DFT results

Formula & Symmetry & System & Theory & Remark & Result & measured \\
\hline
ordered Mg$_{0.25}$Hg$_{0.75}$As$_4$ & P1 & - & r2SCAN meta-GGA & - & bulk modulus 39 GPa & - \\
wurtzite InN & P6$_3$mc & - & r²SCAN+rVV10 & - & volume 15.5 Å³ per atom & volume = 15.39 Å³/atom (diffraction) \\
VB$_2$AsO$_8$ & P-4 & - & HSE06 hybrid DFT & - & calculated band gap 4.71 eV & - \\
orthorhombic ZnSnN$_2$ & Pna2$_1$ & - & r2SCAN meta-GGA & - & bulk modulus 151 GPa & - \\
B1 NbC & - & - & r2SCAN meta-GGA & - & shear modulus 215 GPa; Young's modulus 524 GPa & shear modulus = 198 GPa (room-temperature experiment of Brown et al. 1966), Young's modulus = 580 GPa \\
Lu$_3$GeS$_2$ (010) & Immm & - & r2SCAN meta-GGA & - & work function 2.87 eV & - \\
Be4Zn3B12 & Pm-3n & - & r2SCAN meta-GGA & - & formation energy 0.29 eV per atom & - \\
Y2Cu2O5 & Pna21 & - & r²SCAN+U & the magnetic order is undecided & largest atomic moment 0.67 μB; magnetisation 0.00 T; lead of parallel spins over the best other order 0.0 meV per magnetic atom & - \\
Sc$_2$TcAu & Fm-3m & spin-orbit: if heavy & the Boltzmann equation for a metal (on r²SCAN's electron-phonon coupling, with PBEsol's spin-orbit correction) & - & phonon-limited resistivity at 300 K in r2SCAN, with any correction for spin-orbit coupling 8.84 μΩ cm; phonon-limited resistivity at 300 K along the best direction in r2SCAN, with any correction for spin-orbit coupling 8.84 μΩ cm; ratio of the highest to the lowest resistivity by direction in r2SCAN, with any correction for spin-orbit coupling 1.00; mean free path of electrons at 300 K in r2SCAN, with any correction for spin-orbit coupling 25.2 nm; Drude lifetime of the electrons at 300 K 44.8 fs; resistivity at 300 K of a square wire 8 nm wide in r2SCAN, with any correction for spin-orbit coupling 29.0 μΩ cm & - \\
AlGe$_2$As (010) & Pmm2 & - & r2SCAN meta-GGA & - & surface energy 1.06 J/m² & - \\
Rb4Hf4Ge3O16 & Pba2 & - & r²SCANh, of the electrons alone, at long wavelengths & - & birefringence 0.017; refractive index 1.581 & - \\
YF$_3$ & P-3c1 & - & r2SCAN meta-GGA & - & formation energy -4.46 eV per atom & YF3 (Pnma): formation enthalpy = -1718.4 kJ/mol (298 K) \\